DFT results

When C₁₀H₈I₂N₂Pt (space group C2/c) (at 6 GPa) is calculated with r2SCAN+D3(BJ), the lattice parameter a is 16.02 Å, the lattice constant b is 9.355 Å, the cell length c is 6.585 Å, the mass density is 4.252 g/cc, the ⟨dNN⟩ is 1.295 Å and the minimum first-shell coordination distance d_min of N is 1.336 Å.

We ran MACE-MPA-0 (machine-learned potential) on Sc₃Ti₅N₈ (space group R3̄m) and found that its lowest zone-centre optic mode frequency (negative when imaginary) is 137.4 cm^-1.

When gahnite (zinc aluminate) (+1% uniaxial strain along [110]) is calculated with HSE06, the conduction-band effective mass is 0.36 m_0.

When GaB₄As₃PSb (space group P1) (at 3 GPa) is calculated with PBEsol (remark: doubtful), the conduction-band effective mass is 0.30 m_0.

Experimentally, PbZr0.5Ti0.5O3 (alloy) has a shear modulus of 30 GPa (ceramic, sample possibly porous). When PZT 50/50 (space group Fm3̄m) is calculated with MACE-MPA-0+D3(BJ) (machine-learned potential), the G_Hill is 20.17 GPa, the Hill Young's modulus EH is 58.25 GPa, the C11 is 297.7 GPa, the C12 is 109.4 GPa, the C44 is 1.19 GPa and the ν_VRH is 0.444.

We ran r2SCAN on NbV2P (space group Cmcm) (-1% biaxial strain in the (001) plane) and found that its maximum distance from V to its first-shell neighbors is 2.943 Å and its out-of-plane strain ε⊥ for the (001) orientation is 0.812 %.

When Sr₂PdAg (space group P2₁/m) is calculated with MACE-MPA-0 (machine-learned potential), the ΔHf is -0.48 eV per atom.

We ran r2SCAN on Cd₂HgZn₂Te₅ (space group R3m) and found that its conduction-band effective mass is 0.07 m_0.

When CuBi₂S₄ (space group C2/m) is calculated with PBEsol, the ΔHf is -0.30 eV per atom.

When VWB₄ (space group Pmmm) (+1% uniaxial strain along [100]) is calculated with HISS+SOC, the calculated Eg is 0.00 eV.

We ran LDA on Pb₂Mo₂NO₅ (space group P4/mmm) (remark: doubtful: it includes the strain energy of another functional's geometry) and found that its ΔHf is -1.71 eV per atom.

When Co₄NiCu₅ (space group Cm) (-1.2% biaxial strain in the (100) plane) is calculated with PBEsol, the density of states within about 0.2 eV of the Fermi energy is 1.014 states/eV per atom, the spin polarization around the Fermi energy is -64.17 %, the maximum atom-resolved spin moment is 1.561 μB, the strain energy is 3.389 meV per atom and the average in-plane normal stress (+ tensile, − compressive) is -3.991 GPa.

When Mg₂CuScSe₄ (space group I4̄) (at 6 GPa) is calculated with HSE06, the atomic volume is 23.3 Å³ per atom.

When Mg₂Zn₅Se₂Te₅ (space group R3m) is calculated with r2SCAN, the mass density is 4.953 g/cc, the ⟨dNN⟩ is 2.600 Å, the lattice parameter a is 4.295 Å, the cell length c is 73.75 Å and the mean bond length between the Zn site and its 4 nearest neighbours is 2.621 Å.

We ran PBEsol on FeCoSi (space group Pnma) (at 10 GPa) and found that its density of states within about 0.4 eV of the Fermi energy is 1.128 states/eV per atom, its spin polarization around the Fermi energy is -13.49 % and its maximum atom-resolved spin moment is 0.454 μB.

We ran r2SCAN on La₂Ir₃PdSi₄ (space group P4̄m2) and found that its C33 is 238.7 GPa, its C44 is 76.72 GPa, its ν_VRH is 0.369, its isotropic aggregate VP is 4.752 km s⁻¹, its speed of sound (shear waves, polycrystal) is 2.167 km s⁻¹ and its Debye temperature from elastic constants is 278.4 K.

We ran r2SCAN on Hg₅ZnS₄TeSe (space group Pm) and found that its atomic volume is 26.9 Å³ per atom.

When C₁₀H₁₀O₄Te₂ (space group P1̄) (at 0.5 GPa) is calculated with r2SCAN+D3(BJ), the calculated Eg is 2.61 eV.

When Nb₆FeBi₂ (space group P6̄2m) is calculated with HSE06, the density of states within about 0.2 eV of the Fermi energy is 0.555 states/eV per atom.

We ran PBEsol on BaLi4GeSi2 (space group P4/mmm) and found that its ΔHf is -0.21 eV per atom.

As measured, ZrRuSi (P-62m) has a volume of 15.78 Å³/atom (diffraction). When ZrRuSi (space group P2₁/m) is calculated with PBEsol, the atomic volume is 15.8 Å³ per atom.

We ran r2SCAN+rVV10 on C₉H₅N (space group P1̄) (+0.75% biaxial strain in the (001) plane) (remark: doubtful: the cell isn't fully relaxed) and found that its hole effective mass mh* harmonically averaged over directions is 2.827 m_0, its strain energy is 0.068 meV per atom and its average in-plane normal stress (+ tensile, − compressive) is 0.108 GPa.

We ran SevenNet-l3i5 (machine-learned potential) on Co₄Pt₃Ni (space group Immm) and found that its ΔHf is -0.13 eV per atom.

When Be₂Ge₂PSbAs₂ (space group Pm) (P1 order with 50% unlike pairs) is calculated with r2SCAN (remark: doubtful: a label or description may not fit the structure that was computed), the energy per atom referenced to the C2 atomic arrangement is 59.94 meV per atom.